Ru2IrNiSi8 in R3m | PBE | volume: 14.9 Å³ per atom
PbB2GeO6 in R-3, -3% biaxial strain in the (0001) plane | LDA | computed band gap: 3.91 eV
In4Se3S in P3m1, -1% uniaxial strain along [1-100] | HSE06@PBE | computed smallest direct gap: 1.092 eV
scandium sesquioxide in Fdd2 | PET-MAD-S 1.6+D3(BJ) (machine-learned potential) | volume: 11.0 Å³ per atom [experimental value: Sc2O3 (Ia-3): volume = 11.80 Å³/atom (diffraction)]
Al2B2N3P in Pmm2, at 1 GPa | rev-vdW-DF2 | longest distance from Al to its first shell of neighbours: 1.948 Å | change in volume: -2.859 %
Mg2ZnO3 in P-3m1, +2.4% biaxial strain in the (0001) plane | PBE | hole mass (harmonic mean over directions): 1.120 m_e | energy relative to the unstrained cell: 12.01 meV/atom | mean in-plane stress, positive in tension: 7.811 GPa
Ba3MgNb2O9 in P-3m1, at 7.5 GPa | PBEsol (remark: doubtful) | hole mass (harmonic mean over directions): 1.188 m_e
cubic SrTiO3 in Pm-3m, -0.75% biaxial strain in the (111) plane | rigid-ion Morse (force field) | energy relative to the unstrained cell: 1.637 meV/atom | mean in-plane stress, positive in tension: -2.935 GPa
TiTaSi2 in Pm, at 7.5 GPa | r2SCAN | longest distance from Si to its first shell of neighbours: 2.907 Å | change in volume: -4.396 %
CdZnIn4O8 in F-43m, +2% biaxial strain in the (110) plane, other dimensions held | PBEsol | energy relative to the unstrained cell: 9.127 meV/atom | mean in-plane stress, positive in tension: 6.005 GPa
wurtzite beryllium monoxide in P63mc | PBE | formation energy: -2.76 eV per atom [experimental value: formation enthalpy = -145.7 kcal/mol (bromellite)]
Ga2B2N3As in Pmm2, at 4 GPa | HSE06@PBE | computed band gap: 1.85 eV
Rb2MnTe2 in Ibam, -1.5% biaxial strain in the (001) plane | PBE | volume: 40.1 Å³ per atom [experimental value: unstrained Rb2MnTe2 (Ibam): volume = 39.08 Å³/atom (diffraction)]
Al2TaNbO8 in Cm | MACE-MPA-0 (machine-learned potential) | volume: 12.2 Å³ per atom
PtNi in R-3m, on the lattice of PtCu | PBEsol | mean distance to the nearest neighbour: 2.637 Å | mean distance from the Ni site to its 12 nearest neighbours: 2.666 Å
HoFe4Ge2 in P42/mnm | PBE | lattice constant a: 7.203 Å | lattice constant c: 3.804 Å [experimental value: a = 7.255, c = 3.852 Å (ZrFe4Si2 type)]